Computed values

Ga4SnSb2S in Fmm2 by MACE-MPA-0+D3(BJ) (machine-learned potential) → formation energy -0.15 eV per atom
wurtzite-derived Mg2SbN3 in Cmc21 by r²SCAN+SOC (remark: doubtful: it includes the strain energy of another functional's geometry) → formation energy -0.52 eV per atom
monoclinic Pb3Zn2Sn3S8 in Cm by r2SCAN (remark: doubtful: it includes the strain energy of another functional's geometry) → formation energy -0.58 eV per atom
CdIn4Sn4 in Cm by SevenNet-0 (machine-learned potential) → formation energy 0.01 eV per atom
Zn3CdS4 in Pm by SevenNet-l3i5 (machine-learned potential) → formation energy -0.76 eV per atom
monoclinic AgInTeSe in Pc by PET-OMat-S (machine-learned potential) → formation energy -0.36 eV per atom
alpha-La2W2O9 by LDA (remark: doubtful: it includes the strain energy of another functional's geometry) → formation energy -3.15 eV per atom [observed: formation enthalpy = -3707 kJ/mol]
rhombohedral BaSrCuGe in R3m by PBEsol → formation energy -0.36 eV per atom
orthorhombic TaNb2Ru5 in Pbam by r2SCAN → formation energy -0.33 eV per atom
monoclinic Sb6SeTe8 in C2/m, two-dimensional structure, 1 layer by r²SCAN+rVV10 (remark: doubtful: it includes the strain energy of another functional's geometry) → formation energy -0.09 eV per atom
monoclinic PdNiSi2 in P21/m by r2SCAN → formation energy -0.47 eV per atom
orthorhombic EuZn2 in Imma by PET-OMat-S (machine-learned potential) → formation energy -0.33 eV per atom
tetragonal ZrW2MoN2 in P4mm by r2SCAN → formation energy -0.19 eV per atom
tetragonal Nb4Ru4CN3 in I4mm by r2SCAN → formation energy -0.61 eV per atom
Cs2PbCd2Se4 in C2/m by r2SCAN → formation energy -1.01 eV per atom
Si2Te3 in P-31m, sheet, 1 layer by rVV10 → formation energy 0.16 eV per atom
monoclinic Ta2TiNb3W8Cr2 in Pm by PET-OMat-S (machine-learned potential) → formation energy 0.01 eV per atom
Fe3CoNi12 in P4/mmm by MACE-MPA-0 (machine-learned potential) → formation energy -0.06 eV per atom
monoclinic Li6P2Te7Se in Pm by PBEsol → formation energy -0.47 eV per atom
B5PAs2Sb2 in Imm2 by r2SCAN → formation energy 0.08 eV per atom
LaAg4 in Cmcm by PET-OMat-S (machine-learned potential) → formation energy -0.15 eV per atom
monoclinic Zr2VS4Te2 in Cm by rVV10 → formation energy -1.14 eV per atom
Au3Sn2Sb2 in C2/m by BLYP (remark: doubtful: it includes the strain energy of another functional's geometry) → formation energy 0.01 eV per atom
rhombohedral Mg2Cd3S4Te in R3m by r2SCAN → formation energy -1.01 eV per atom
triclinic Si2SeS in P1 by PET-OMAD-S (machine-learned potential) (remark: doubtful: it includes the strain energy of another functional's geometry) → formation energy -0.37 eV per atom
rhombohedral Ba6Ni5O15 in R32 by SOGGA11 (remark: doubtful: it includes the strain energy of another functional's geometry) → formation energy -1.34 eV per atom
orthorhombic La2Ni2Ga in Cmmm by PET-OMat-S (machine-learned potential) → formation energy -0.46 eV per atom
trigonal Zr3TiPd12 in P-3m1 by optB88-vdW (remark: doubtful: it includes the strain energy of another functional's geometry) → formation energy -0.77 eV per atom
TaI3Br in C2/m by rVV10 → formation energy -0.90 eV per atom
monoclinic CoPt2Ni3 in Cm by PBEsol → formation energy -0.03 eV per atom
monoclinic PdNi2Ge2 in Pm by PET-OMat-S (machine-learned potential) → formation energy -0.32 eV per atom
tetragonal U3Si in I4/mcm by r²SCAN+SOC (remark: doubtful: it includes the strain energy of another functional's geometry) → formation energy -0.26 eV per atom [observed: formation enthalpy = -100 kJ/mol (fluorine bomb calorimetry)]